Calculated properties

PBEsol+D3(BJ) gives SnTe2 in P63mc a volume of 28.7 Å³/atom.

PBE+D3(BJ) predicts that trigonal In4TeSeS2 in #156 (ordered, space group P3m1, 0% unlike pairs) has a volume of 29.2 Å³/atom.

DFT (PBE) gives tetragonal SrCaNb2O6 in #123 a volume of 13.2 Å³/atom.

DFT (PBEsol) predicts that orthorhombic Pt3CoNi8 in #47 has a volume of 11.7 Å³/atom.

PBE+D4 predicts that orthorhombic Al4PAs2Sb in #25 has a volume of 23.6 Å³/atom.

EAM (force field) predicts that hexagonal titanium aluminide (TiAl) in #187 has a volume of 16.6 Å³/atom.

DFT (r2SCAN) gives B1 hafnium nitride (remark: doubtful: two programs disagree under PBEsol) a volume of 11.5 Å³/atom. In experiments on HfN (Fm-3m), the volume is 11.53 Å³/atom (diffraction).

DFT (PBEsol) predicts that orthorhombic Ti3VO8 in #65 (ε_biax = -2.4% in the (100) plane) has a volume of 9.8 Å³/atom.

DFT (PBE) gives WMo6C7 in Cm (+1% biaxial strain in the (100) plane) a volume of 10.6 Å³/atom.

DFT (PBEsol) predicts that trigonal CaCd2Sb2 in #164 has a volume of 27.9 Å³/atom. As measured, CaCd2Sb2 (P-3m1) has a volume of 28.44 Å³/atom (diffraction).

DFT (r2SCAN) gives rhombohedral HfTi4C2N3 in #160 (ε_biax = +1% in the (0001) plane) a volume of 10.4 Å³/atom.

DFT (PBEsol) gives rhombohedral NaAuC2N2 in #148 (ε_biax = +0.5% in the (0001) plane) a volume of 17.1 Å³/atom.

DFT (PBEsol) predicts that tetragonal CsRbH2 in #123 has a volume of 23.8 Å³/atom.

PET-OMat-S (machine-learned potential) gives orthorhombic AuTe2Cl in #63 (external pressure of 2 GPa) a volume of 26.6 Å³/atom. In the lab, AuTe2Cl (Cmcm) at ambient pressure shows a volume of 26.16 Å³/atom (diffraction).

PBEsol+D3(BJ) gives trigonal In2PAs in #156 a volume of 26.0 Å³/atom.

DFT (LDA) predicts that TiBNP in P-6m2 has a volume of 11.6 Å³/atom.